Simulation summary

Compound	Symmetry	Case	observed	Functional	Remark	Result
ordered Pb₂CdSe₁.₅Te₁.₅	Cm	-	-	SOGGA	-	theoretical minimum vertical band gap 0.689 eV
PbCaF₄	I4₁/amd	-	-	GGA-PBEsol	-	cell volume per atom 15.2 Å³ per atom
Y2InAlN4	P3m1	-	-	WC	-	formation energy per atom -1.26 eV per atom
ordered Ga₀.₇₅Al₀.₂₅N	I4̄2m	-	-	r²SCAN	without LO-TO splitting	maximum zone-center phonon frequency (no LO-TO splitting) 717 cm^-1
La₂CuO₂	I4/mmm	-	-	GGA-PBEsol	-	elastic constant C33 89.02 GPa; elastic constant C44 2.84 GPa; Drude ħω_p (rms average over x, y and z) 2.895 eV; bare in-plane plasma frequency ωp,ab 3.506 eV; c-axis Drude plasma frequency 0.752 eV; (ρλ)_avg over directions 24.37 10⁻¹⁶ Ω m²
ordered Sc₀.₅In₀.₂₅Al₀.₂₅N	P2/m	-	-	PET-OMat-S (machine-learned potential)	-	Voigt–Reuss–Hill shear modulus 113.4 GPa; aggregate Young's modulus Y (VRH) 284.7 GPa; νH 0.256; aggregate compressional wave velocity VP 8.038 km s⁻¹; polycrystalline transverse sound velocity 4.606 km s⁻¹; Debye temperature derived from elastic moduli 681.4 K
CaPtN	P42/mmc	+4.5% biaxial strain in the (110) plane	-	GGA-PBEsol	without LO-TO splitting	maximum zone-center phonon frequency (no LO-TO splitting) 883 cm^-1
AuCu	Pm-3m	-	AuCu (P4/mmm): formation enthalpy -17.99 kJ/mol (320 K, liquid tin solution calorimetry)	OFR2	doubtful: it includes the strain energy of another functional's geometry	formation energy per atom -0.04 eV per atom
Cd₅ZnSSe₅	R3	under biaxial strain of +0.5% in the (0001) plane	-	PET-OMAD-S (machine-learned potential)	without LO-TO splitting	maximum zone-center phonon frequency (no LO-TO splitting) 269 cm^-1
GaP₃	R3̄m	-	-	HSE	doubtful: it includes the strain energy of another functional's geometry	formation energy per atom -0.10 eV per atom
InBiO₄	Cmmm	under biaxial strain of +1.5% in the (001) plane	-	vdW-DF3-opt1	-	lowest zone-center optical phonon frequency (negative if imaginary) 50.18 cm^-1
FePt₂Mn	C2/m	-	-	r²SCAN	-	cell volume per atom 14.5 Å³ per atom
W₂ZnSe₄	Fd3̄m	-	-	GGA-PBEsol	-	density of states within about 0.4 eV of the Fermi energy 0.911 states/eV per atom; Voigt–Reuss–Hill shear modulus 16.30 GPa; aggregate Young's modulus Y (VRH) 46.46 GPa; elastic constant C11 124.1 GPa; elastic constant C12 93.63 GPa; elastic constant C44 17.04 GPa
Y₃Sb₂Te	P3̄m1	-	-	SevenNet-0 (machine-learned potential)	-	Voigt–Reuss–Hill shear modulus 18.99 GPa; aggregate Young's modulus Y (VRH) 51.47 GPa; elastic constant C11 82.66 GPa; elastic constant C12 39.27 GPa; elastic constant C13 53.79 GPa; elastic constant C33 73.82 GPa
BiTe	Fm3̄m	-	-	GGA-PBEsol	-	density of states within about 0.2 eV of the Fermi energy 0.790 states/eV per atom; average electron speed at the Fermi level 11.96 10⁵ m/s
NiAl	Pmmn	-	-	HSE	-	density of states within about 0.4 eV of the Fermi energy 0.318 states/eV per atom
CuMoO₄-III	-	under biaxial strain of -3% in the (010) plane	-	r²SCAN	not the ground state	theoretical electronic band gap 0.56 eV
V5Ga	Cmmm	-	-	GGA-PBEsol	-	Debye temperature derived from elastic moduli 424.9 K
ordered InAs₀.₈Sb₀.₂	I4̄m2	+2.4% uniaxial strain parallel to [001]	-	PET-OMAD-S+D3(BJ) (machine-learned potential)	-	lowest zone-center optical phonon frequency (negative if imaginary) 34.31 cm^-1
MgCd4O5	I-4	-	-	TASK	-	theoretical minimum vertical band gap 1.520 eV
Ti₂N	P3̄m1	-	-	HSE03	-	density of states within about 0.2 eV of the Fermi energy 0.777 states/eV per atom; average electron speed at the Fermi level 2.768 10⁵ m/s
TaMo₃Au₂	Amm2	-	-	MS-PBEl	-	density of states within about 0.2 eV of the Fermi energy 0.661 states/eV per atom
AuSb	Fm3̄m	-	-	r²SCAN	-	density of states within about 0.2 eV of the Fermi energy 0.470 states/eV per atom; average electron speed at the Fermi level 13.17 10⁵ m/s; Drude ħω_p (rms average over x, y and z) 9.961 eV; (ρλ)_avg over directions 6.991 10⁻¹⁶ Ω m²
Sr₃PbO₄	I4mm	-	-	r²SCAN+rVV10	doubtful: the cell and its end members may not have kept one structure	formation energy referenced to the P4/nmm phases of PbO and SrO -10.40 meV per atom
Mg₃BN₃	P4/mmm	-	-	r²SCAN	-	theoretical electronic band gap 0.67 eV
BaTaO₃	P4/mmm	-	-	LDA	-	density of states within about 0.4 eV of the Fermi energy 0.222 states/eV per atom
BaAu₂SiTe₃Se	P1	+1.6% uniaxial strain parallel to [100]	-	WC	-	theoretical minimum vertical band gap 0.843 eV
AgLaO₂	P6₃/mmc	-	-	GGA-PBEsol	-	lowest zone-center optical phonon frequency (negative if imaginary) -52.12 cm^-1; mean electronic dielectric constant ε∞ 5.952; mean long-wavelength refractive index 2.440; extraordinary minus ordinary refractive index -0.120
ordered Ba₀.₅Ca₀.₅LiP	P3̄m1	-	-	r²SCAN-L	-	CBM effective mass 0.52 m_e
TiSn	P63/mmc	-	-	AM05	-	formation energy per atom -0.11 eV per atom
1T-HfSe₂	-	shear strain of +3% between the [11̄00] and [0001] directions	-	LDA	-	E_strained − E_unstrained 1.027 meV per atom; σ_shear 0.457 GPa
Pb₇CdTe₈	Pmmm	-	-	GGA-PBEsol	-	Debye temperature derived from elastic moduli 176.9 K